triclinic IrAuF6 (space group P-1) was studied in DFT (r2SCAN), where its computed bandgap volume deformation potential α_V equals -1.15 eV, its computed slope of the minimum direct gap vs. ln(V/V_0) equals -1.06 eV and its slope of ln(magnetic moment) vs. ln(volume) equals 0.02. Na3Th2PaTe6 (space group C2/m) was studied in r2SCAN+rVV10, where its principal EFG component V_zz at the Th site equals -4.28 ×10²¹ V/m², its Th quadrupolar asymmetry parameter η_Q equals 0.70, its magnitude of e²qQ/h at the Th site equals 322 MHz and its highest-frequency Th NQR line equals 89.6 MHz. monoclinic TiInAgTe3 (space group P2_1/m) was studied in r2SCAN+rVV10, where its principal EFG component V_zz at the Ti site equals -1.98 ×10²¹ V/m², its Ti quadrupolar asymmetry parameter η_Q equals 0.07, its magnitude of e²qQ/h at the Ti site equals 11.8 MHz and its highest-frequency Ti NQR line equals 2.53 MHz. Within DFT (r2SCAN), monoclinic Sc6PN2S3 (space group C2/m) is found to have a real dielectric function ε_1(633 nm) of 2.1 and an imaginary part of the dielectric constant at a wavelength of 633 nm of 4.7. tetragonal Mo5W4Nb (space group P4/mmm) was studied in DFT (r2SCAN), where its resistivity × MFP, worst axis equals 10.1 ×10⁻¹⁶ Ω m². Within DFT (r2SCAN), tetragonal Au5Ca4Ba (space group P4/mmm) is found to have an elastic constant C11 of 73.7 GPa, an elastic constant C12 of 39.1 GPa, an elastic constant C13 of 38.7 GPa, an elastic constant C33 of 78.6 GPa, an elastic constant C44 of 21.7 GPa and an elastic constant C66 of 20.9 GPa. Within DFT (r2SCAN), monoclinic K2PuO6 (space group C2/m) is found to have a Pu local moment of 0.88 Bohr magnetons. Ca2(SO3)(SO4) (space group P-1) was studied in DFT (r2SCAN), where its E_f equals -2.30 eV atom⁻¹. ZnCoP2O7 (space group C2) was studied in r2SCAN+U, where its principal EFG component V_zz at the Zn site equals 6.12 ×10²¹ V/m², its Zn quadrupolar asymmetry parameter η_Q equals 0.10, its magnitude of e²qQ/h at the Zn site equals 18.1 MHz, its highest-frequency Zn NQR line equals 5.40 MHz, its principal EFG component V_zz at the Co site equals 11.1 ×10²¹ V/m² and its Co quadrupolar asymmetry parameter η_Q equals 0.63. tetragonal Ga4Rh5Ti (space group P4/mmm) was studied in DFT (r2SCAN), where its principal EFG component V_zz at the Ti site equals 0.13 ×10²¹ V/m², its Ti quadrupolar asymmetry parameter η_Q equals 0.00, its magnitude of e²qQ/h at the Ti site equals 0.792 MHz and its highest-frequency Ti NQR line equals 0.170 MHz. orthorhombic Pu2NiCsS4 (space group Cmcm) was studied in DFT (r2SCAN), where its atomic volume equals 25.0 Å³/atom. orthorhombic Sn3Zn5Ba2 (space group Ibam) was studied in DFT (r2SCAN), where its resistivity × MFP, worst axis equals 35.6 ×10⁻¹⁶ Ω m². Within DFT (r2SCAN), monoclinic Pd2CoSe4 (space group C2/m) is found to have a saturation magnetic polarisation J_s of 0.079 T and a Fermi-level spin polarization of 10 %. Within r2SCAN shifted to the HSE06 gap with spin–orbit coupling, α-HC(NH2)2SnI3 (space group Amm2) is found to have a long-wavelength index of refraction of 2.57, a high-frequency dielectric constant of 6.60, a refractive index at a wavelength of 589 nm of 2.93, an optical anisotropy Δn in the long-wavelength limit of 0.109, a Δn at 589 nm of 0.124 and a direct absorption onset at α = 1 μm⁻¹ of 0.92 eV. In the lab, HC(NH2)2SnI3 (Amm2) shows an electronic permittivity of 8 (film, doped, Drude-Lorentz fit of mid-infrared reflectance near 1710 cm-1). Within DFT (r2SCAN), orthorhombic Pt2La3Ge3 (space group Cmcm) is found to have a bulk modulus of 84 GPa. Within r2SCAN+rVV10, orthorhombic NdRb5O4 (space group Pmmn) is found to have an electron band mass of 0.47 m_e. Within DFT (r2SCAN), Ag2CuPtO4 (space group P2/m) is found to have an electron band mass of 0.73 m_e. Within r2SCAN+U, Ba3Ti2VO8 (space group P-3m1) is found to have a Ti–O nearest-neighbor distance of 1.78 Å, a V–O nearest-neighbor distance of 2.15 Å and a Ba–O nearest-neighbor distance of 2.48 Å. Within hybrid DFT (HSE06), Rb2MgNp3O12 (space group R-3m) is found to have a computed electronic band gap of 2.88 eV. tetragonal CrPtO4 (space group I4_1md) was studied in DFT (r2SCAN), where its shear modulus equals 97.4 GPa, its E equals 259 GPa, its Poisson's ratio equals 0.33, its crystal density equals 8.46 g/cm^3, its incompressibility K equals 251 GPa and its A^U equals 3.5. tetragonal PbLa2Se (space group I4_1/amd) was studied in r2SCAN+rVV10, where its principal EFG component V_zz at the La site equals 7.68 ×10²¹ V/m², its La quadrupolar asymmetry parameter η_Q equals 0.62, its magnitude of e²qQ/h at the La site equals 38.3 MHz, its highest-frequency La NQR line equals 7.87 MHz, its principal EFG component V_zz at the Pb site equals -4.71 ×10²¹ V/m² and its Pb quadrupolar asymmetry parameter η_Q equals 0.00. cubic MgBi3Ba4O12 (space group Im-3m) was studied in DFT (r2SCAN), where its DOS(E_F) (with SOC) equals 0.08 per eV per atom. Within DFT (r2SCAN), BaCaMg (space group P4/nmm) is found to have an interband ε_2 at 3 eV of 2.6 and an interband ε_2 at 5 eV of 2.3. monoclinic Sr2CoO6H6 (space group P2_1/c) was studied in r2SCAN+U, where its average partial charge on strontium by Bader partitioning equals 1.66 e, its average partial charge on cobalt by Bader partitioning equals 1.38 e, its average partial charge on oxygen by Bader partitioning equals -1.33 e and its average partial charge on hydrogen by Bader partitioning equals 0.55 e. orthorhombic Pd5BaSb2 (space group Immm) was studied in DFT (r2SCAN), where its mean Bader atomic volume of barium equals 25.4 Å³, its mean Bader atomic volume of palladium equals 19.9 Å³ and its mean Bader atomic volume of antimony equals 21.3 Å³. tetragonal Bi2Ca2RbCs (space group P4mm) was studied in r2SCAN with spin–orbit coupling, where its magnitude of the valence-band spin splitting equals 0.00 meV, its SOC-induced conduction-band spin splitting equals 0.00 meV and its spin-splitting coefficient α for conduction electrons equals 0.21 eV Å. Within r2SCAN+rVV10, rhombohedral As2Te2Se (space group R-3m) is found to have an electron band mass of 0.13 m_e. Within DFT (r2SCAN), elpasolite-type N2H8NaInF6 is found to have a principal EFG component V_zz at the Na site of 0.00 ×10²¹ V/m², a principal EFG component V_zz at the In site of 0.00 ×10²¹ V/m², a principal EFG component V_zz at the N site of 0.00 ×10²¹ V/m², a principal EFG component V_zz at the H site of 3.22 ×10²¹ V/m², a H quadrupolar asymmetry parameter η_Q of 0.00 and a magnitude of e²qQ/h at the H site of 0.222 MHz. monoclinic PtCa3Si3 (space group C2/m) was studied in DFT (r2SCAN), where its small-sphere absorption in water over the 400–700 nm range equals 14 μm²/μm³ and its small-sphere absorption in water over the 700–1350 nm range equals 8.8 μm²/μm³. CdFe3(CO3)4 (space group P1) was studied in r2SCAN+U, where its E_f equals -1.58 eV atom⁻¹. BaMgGe2 (space group Pnma) was studied in DFT (r2SCAN), where its mean interband ε″ (800–2500 nm) equals 18. monoclinic SrCdSe2O6 (space group P2_1/c) was studied in r2SCAN shifted to the HSE06 gap, where its long-wavelength index of refraction equals 1.79, its high-frequency dielectric constant equals 3.20, its refractive index at a wavelength of 589 nm equals 1.82, its optical anisotropy Δn in the long-wavelength limit equals 0.018, its Δn at 589 nm equals 0.021 and its Abbe number V_d equals 39.